First-principles data

Crystal, Symmetry, System, experimental value, Functional, Remark, Result
Ag₂SbAlS₄, "P1, triclinic", -, -, DD-r²SCANH, -, calculated maximum gap around the Fermi energy 1.939 eV; calculated E_LUMO − E_HOMO 1.939 eV
Na₂ScCrSe₄, "P2/m, monoclinic", "neutral missing Na atom (VNa) (site 2 of 2), 32-atom cell", -, hybrid DFT (HSE06), "doubtful: the moment doesn't fit the electron count, so bands are partly filled on this k-mesh", calculated maximum gap around the Fermi energy 1.229 eV; calculated E_LUMO − E_HOMO 0.000 eV; cell spin magnetic moment 12 μ_B; largest atomic spin magnetic moment 3.175 μ_B
Cu₂ZnSnS₄ (CZTS), "I4̄2m, tetragonal", "Mn on the Cu site (MnCu), 25% Mn", -, HSE03, "doubtful: the moment doesn't fit the electron count, so bands are partly filled on this k-mesh", calculated maximum gap around the Fermi energy 0.514 eV; calculated E_LUMO − E_HOMO 0.000 eV; cell spin magnetic moment 4.75 μ_B; largest atomic spin magnetic moment 4.405 μ_B
Cs₂CaI₄, "I4/mmm, tetragonal", "Cl on the I site (ClI) (2-fold site), 1 in 20", -, optB88-vdW, -, calculated maximum gap around the Fermi energy 3.797 eV; calculated E_LUMO − E_HOMO 3.797 eV
wolframite-type nickel molybdate, -, "Ca on the Mo site (CaMo), 12.5% Ca", "undoped NiMoO4 (P2/c): band gap 1.7 eV (polycrystal, 295 K, optical reflectance edge)", hybrid DFT (HSE06), not the ground state; doubtful: the cell isn't fully relaxed, calculated maximum gap around the Fermi energy 1.784 eV; calculated E_LUMO − E_HOMO 1.784 eV; cell spin magnetic moment 12 μ_B; largest atomic spin magnetic moment 1.736 μ_B
MgCd₂Zn₂O₅, "I4̄m2, tetragonal", -, -, DD-RSH-CAM, -, calculated maximum gap around the Fermi energy 3.080 eV; calculated E_LUMO − E_HOMO 3.080 eV
K₃BAs₂, "C2/c, monoclinic", "S on the As site (SAs), 1 in 8", -, vdW-DF2, "doubtful: the moment doesn't fit the electron count, so bands are partly filled on this k-mesh", calculated maximum gap around the Fermi energy 0.771 eV; calculated E_LUMO − E_HOMO 0.000 eV
ordered Mg₀.₇₅Cd₀.₂₅O, "Pmn2₁, orthorhombic", "Hg on the Cd site (HgCd), 1 in 4", -, hybrid DFT (HSE06), -, calculated maximum gap around the Fermi energy 3.252 eV; calculated E_LUMO − E_HOMO 3.252 eV
Sc2Ni2BiSb, R3m, -, -, DFT (PBEsol), -, calculated maximum gap around the Fermi energy 0.202 eV; calculated E_LUMO − E_HOMO 0.202 eV
RbC₂N₂I₃, "Pmmn, orthorhombic", "neutral missing N atom (VN), 32-atom cell", -, DFT (PBEsol), doubtful, calculated maximum gap around the Fermi energy 0.865 eV
scheelite-type YVO4, I41/a, "H substituting for O, 6.25% H", "undoped YVO4 (zircon, I41/amd): band gap 3.8 eV (single crystal, optical absorption and reflectance)", hybrid DFT (HSE06), -, calculated maximum gap around the Fermi energy 2.677 eV; calculated E_LUMO − E_HOMO 2.677 eV; cell spin magnetic moment 1 μ_B; largest atomic spin magnetic moment 0.776 μ_B
BaLaNO, "Pmc2₁, orthorhombic", "P on the N site (PN), 12.5% P", -, r²SCAN+D4, -, calculated maximum gap around the Fermi energy 1.558 eV; calculated E_LUMO − E_HOMO 1.558 eV
Sc₂GaAlN₄, "Pm, monoclinic", -, -, DFT (LDA), -, calculated maximum gap around the Fermi energy 2.551 eV; calculated E_LUMO − E_HOMO 2.551 eV
RbKPdBr₄, "Pmmm, orthorhombic", "Cl on the Br site (ClBr), 1 in 16", -, hybrid DFT (HSE06), -, calculated maximum gap around the Fermi energy 2.744 eV; calculated E_LUMO − E_HOMO 2.744 eV
HfWO₅, "Cc, monoclinic", "Ta on the W site (TaW), 1 in 4", -, hybrid DFT (HSE06), -, calculated maximum gap around the Fermi energy 1.993 eV; calculated E_LUMO − E_HOMO 1.782 eV; cell spin magnetic moment 1 μ_B; largest atomic spin magnetic moment 0.666 μ_B
In₂Te₃ (indium(III) telluride), "I4₁md, tetragonal", "Hg on the In site (HgIn), 1 in 12", "undoped In2Te3 (α, F-43m): band gap 1.1 eV (298 K)", vdW-DF3-opt1, -, calculated maximum gap around the Fermi energy 0.912 eV; calculated E_LUMO − E_HOMO 0.000 eV
orthorhombic lanthanum tantalate, -, -, -, hybrid DFT (HSE06), -, calculated maximum gap around the Fermi energy 5.053 eV; calculated E_LUMO − E_HOMO 5.053 eV
Zr2TiGeO8, I-4, -, -, DFT (LDA), -, calculated maximum gap around the Fermi energy 3.207 eV; calculated E_LUMO − E_HOMO 3.207 eV
In₂S₃ (indium(III) sulfide), "R3̄c, rhombohedral", "Y on the In site (YIn), 6.25% Y", "undoped In2S3 (I41/amd): band gap 2.12 eV (powder, optical characterisation)", hybrid DFT (HSE06), -, calculated maximum gap around the Fermi energy 1.627 eV; calculated E_LUMO − E_HOMO 1.627 eV
berndtite (tin disulfide), "P3̄m1, trigonal", "Zr on the Sn site (ZrSn), 1 in 9", SnS2 (P-3m1): band gap 2.1 eV (n-type), optB86b-vdW, -, calculated maximum gap around the Fermi energy 0.892 eV; calculated E_LUMO − E_HOMO 0.892 eV
LiNbO3-type ZnGeO3, R3c, "Fe substituting for Ge, 1 in 8", -, hybrid DFT (HSE06), "doubtful: the run may have ended in a false, metastable or unconverged electronic or spin state", calculated maximum gap around the Fermi energy 2.235 eV; calculated E_LUMO − E_HOMO 2.235 eV; cell spin magnetic moment 2 μ_B; largest atomic spin magnetic moment 2.182 μ_B
Sn₂O₃ (tin sesquioxide), -, freestanding sheet, -, HSEsol, -, calculated maximum gap around the Fermi energy 2.837 eV; calculated E_LUMO − E_HOMO 2.837 eV
CaIn₂O₄ (calcium indate), "Cmcm, orthorhombic", "P on the O site (PO) (next to 2 Ca and 3 In), 1 in 16", "undoped CaIn2O4 (orthorhombic, Pnma): band gap 3.88 eV (powder, diffuse reflectance)", DFT (r2SCAN), -, calculated maximum gap around the Fermi energy 0.362 eV; calculated E_LUMO − E_HOMO 0.360 eV
GeO, Pca21, "Br substituting for O, 1 in 16", -, LC-ωPBE, -, calculated maximum gap around the Fermi energy 5.550 eV; calculated E_LUMO − E_HOMO 5.550 eV; cell spin magnetic moment 1 μ_B; largest atomic spin magnetic moment 0.121 μ_B
wolframite-type indium vanadate, "P2/c, monoclinic", -, -, DD-r²SCANH, -, calculated maximum gap around the Fermi energy 3.425 eV; calculated E_LUMO − E_HOMO 3.425 eV
GaAl₄B₃N₈, "Cm, monoclinic", "neutral interstitial N (Nᵢ), 48-atom cell", -, r²SCAN+D3(BJ)-ATM, doubtful: the cell isn't fully relaxed, calculated maximum gap around the Fermi energy 3.124 eV; calculated E_LUMO − E_HOMO 1.198 eV
AlVO₄ (aluminium vanadate), "C2/m, monoclinic", "Ge on the vanadium site (Ge_{V}), 1 in 6", -, DFT (r2SCAN), -, calculated maximum gap around the Fermi energy 1.303 eV; calculated E_LUMO − E_HOMO 1.008 eV
Chevrel-phase Mo₃Te₄, -, "Cl on the Te site (ClTe) (3-fold site), 1 in 16", "undoped Mo3Te4 (hR15, R-3): band gap 0 eV (a metal, no gap)", hybrid DFT (HSE06), -, calculated maximum gap around the Fermi energy 1.104 eV; calculated E_LUMO − E_HOMO 0.000 eV
ordered Mg₀.₂₅Cd₀.₇₅Se, "P3m1, trigonal", "Sb on the Se site (SbSe) (site 1 of 4), 1 in 16", -, hybrid DFT (HSE06), "doubtful: a missing or small moment may come from starting with too little spin, or none", calculated maximum gap around the Fermi energy 1.072 eV; cell spin magnetic moment 0.000 μ_B; largest atomic spin magnetic moment 0.000 μ_B
NaScIn₂Cl₆, "R3, rhombohedral", "Br on the Cl site (BrCl) (next to 1 Na and 1 Sc), 1 in 18", -, DFT (LDA), -, calculated maximum gap around the Fermi energy 2.900 eV; calculated E_LUMO − E_HOMO 2.900 eV
SrScCuTe₃, "Cmcm, orthorhombic", "neutral Cu-on-Te antisite (CuTe) (3-fold site), 36-atom cell", -, r²SCAN+SOC, -, calculated maximum gap around the Fermi energy 0.686 eV; calculated E_LUMO − E_HOMO 0.000 eV
scandium aluminate perovskite, "Pnma, orthorhombic", "Rh on the Sc site (RhSc), 1 in 8", -, r²SCAN+D3(BJ)-ATM, -, calculated maximum gap around the Fermi energy 2.378 eV; calculated E_LUMO − E_HOMO 2.378 eV